{"compound": "ScGe2SbSe5", "space_group": "P3m1, no. 156", "system": "two-dimensional (2D) nanosheet, 1 layer", "method": "DFT-LDA", "remark": "doubtful", "ionization potential [eV]": 5.17}
{"compound": "Li2PbGeS4", "space_group": "I-42m, no. 121", "system": "Ga_Ge, 1 in 4", "method": "GGA-PBEsol", "computed widest gap near the Fermi level [eV]": 2.090, "computed gap between filled and empty levels [eV]": 0.000, "experiment": "undoped Li2PbGeS4 (I-42m): band gap 2.41 eV"}
{"compound": "CdTe (cadmium telluride)", "method": "PBE+D3(BJ)", "volume [Å³/atom]": 34.2, "experiment": "volume 34.01 Å³/atom (diffraction)"}
{"compound": "indium gallium selenide (In5GaSe6)", "system": "V_In^0 (site 4 of 5) in a sheet, 36-atom cell", "method": "r²SCAN", "height between the outermost atoms [Å]": 5.511, "mean outward shift of the defect site's first shell of neighbours [Å]": -0.644, "largest shift of a host atom [Å]": 0.992}
{"compound": "MoSTe", "space_group": "P-3m1, no. 164", "system": "two-dimensional (2D) nanosheet, 1 layer", "method": "PBE+D3(BJ)", "formation energy [eV/atom]": -0.47}
{"compound": "ZrSi2-type hafnium disilicide", "method": "GGA-PBE", "density of states within about 0.4 eV of the Fermi level [states/eV per atom]": 0.245}
{"compound": "Bi2InSbS2Te4", "system": "Pb_Bi (site 2 of 2) in a sheet, 1 in 4", "method": "r²SCAN+rVV10", "work function [eV]": 5.59}
{"compound": "hexagonal molybdenum phosphide(11-20) surface", "system": "6.5 Å film", "method": "rev-vdW-DF2", "density of states within about 0.2 eV of the Fermi level [states/eV per atom]": 0.791}
{"compound": "Ga10AlInP10As2", "space_group": "P1, no. 1", "system": "P_i^0, 24-atom cell, from the pure elements", "method": "r²SCAN+D3(BJ)-ATM", "remark": "doubtful: it includes the strain energy of another functional's geometry", "formation energy [eV]": 2.98}
{"compound": "magnesium cadmium telluride (MgCdTe2)", "space_group": "R3m, no. 160", "system": "(11-20) facet, 9.3 Å film", "method": "LAK", "remark": "doubtful: it includes the strain energy of another functional's geometry", "surface energy [J/m2]": 0.34}
{"compound": "TiSiO4 (titanium orthosilicate)", "space_group": "Cmmm, no. 65", "system": "(100) facet, 9.4 Å film", "method": "PET-OMat-S (machine-learned potential)", "surface energy [J/m2]": 0.74}
{"compound": "PbGeCSi", "space_group": "P3m1, no. 156", "method": "GGA-PBEsol", "volume [Å³/atom]": 19.6}